molybdenum(IV) telluride (MoTe2), 2D sheet; HSE06@PBE; ionization potential 4.97 eV
cubic CaZrO3 (Pm-3m), started as Cmmm; WC (remark: doubtful: it includes the strain energy of another functional's geometry); energy relative to the Pm-3m structure -0.01 meV/atom
GeSn2N4 (P21/m, #11); PBEsol; electron effective mass 0.13 m_e
Sr2BiNbO6 (P4/mmm, #123); MACE-MPA-0 (machine-learned potential) (remark: without LO-TO splitting); highest zone-center phonon 746 cm-1
TiGeSi2N4O2 (P1, #1), under uniaxial strain of +2.4% in the [010] direction, other dimensions fixed; PBEsol; mean distance to the nearest neighbour 1.726 Å; shortest distance from O to its first shell of neighbours 1.657 Å; longest distance from O to its first shell of neighbours 1.803 Å
In3AlP2As2 (Pm); PET-OMat-S (machine-learned potential); volume 26.4 Å³/atom
LiNbO3-type nickel titanium oxide; PBEsol; electron effective mass 3.14 m_e
W4Se7S (Cm, #8); PET-OMAD-S+D3(BJ) (machine-learned potential); volume 18.6 Å³/atom
Hg6STe5 (P-4m2, #115); PET-MAD-S 1.6 (machine-learned potential) (remark: without LO-TO splitting); highest zone-center phonon 203 cm-1
ZrSn3S4Se4 (P3m1, #156); rev-vdW-DF2; formation energy -0.67 eV/atom
rhombohedral bismuth triselenide; PET-OMat-S+D3(BJ) (machine-learned potential); lowest optical phonon at the zone centre (negative if imaginary) 41.26 cm⁻¹
beta-tin-type indium monoantimonide (I-4m2, #119), (001)-plane biaxial strain: +1.6%; PBEsol; strain normal to the (001) plane -0.509 %
Hf3Nb2N5 (R-3m, #166), +0.5% [1-100] uniaxial strain; PET-OMat-S (machine-learned potential); energy relative to the unstrained cell 0.272 meV/atom; uniaxial stress, positive in tension 1.409 GPa
Ti2MoN3 (I4/mmm, #139), at p = 4 GPa; PBEsol; change in volume -1.219 %
hexagonal CsMgCl3 (P63/mmc), +1% biaxial strain in the (0001) plane, other dimensions held; PBE; lowest optical phonon at the zone centre (negative if imaginary) 26.86 cm⁻¹; mean electronic relative permittivity 2.589; long-wavelength refractive index (mean over directions) 1.609; birefringence (extraordinary less ordinary index) 0.019
Cu2AuAl (Fm-3m, #225), at p = 7.5 GPa; r²SCAN; volume 13.1 Å³/atom
Tl2MnGeTe4 (I-42m, #121); PBEsol; volume 29.4 Å³/atom [lab value: volume 30.70 Å³/atom (175 K, diffraction)]
spinel dimagnesium silicate, -1.6% [110] uniaxial strain; PBEsol (remark: without LO-TO splitting); highest zone-center phonon 821 cm-1 [lab value: unstrained Mg2SiO4 (spinel, Fd-3m): highest zone-centre phonon 837 cm⁻¹ (powder, micro-Raman)]
scandium orthoaluminate (ScAlO3) (C2/m, #12); LDA; electron effective mass 1.28 m_e
In3Ga2AlP6 (Cm, #8), -1% [100] uniaxial strain; PET-MAD-S 1.6+D3(BJ) (machine-learned potential); volume 22.5 Å³/atom
LuBi2 (Cmce, #64); revPBE; density of states within about 0.4 eV of the Fermi level 0.404 states/eV per atom
10H-carborundum (P3m1, #156); PBE; lattice constant a 3.094 Å; lattice constant c 25.31 Å; density 3.172 g/cm³; mean distance to the nearest neighbour 1.895 Å [lab value: a = 3.08, c = 25.18 Å (10H); SiC (4H, P63mc): density 3.2 g/cm³]
MgSnSb2 (R3m, #160), same cell size and shape as MgSnBi2; PBE; theoretical band gap 0.00 eV
In2GeSiO7 (Cm, #8), +1.5% [100] uniaxial strain; PBEsol (remark: doubtful); hole mass (harmonic mean over directions) 1.541 m_e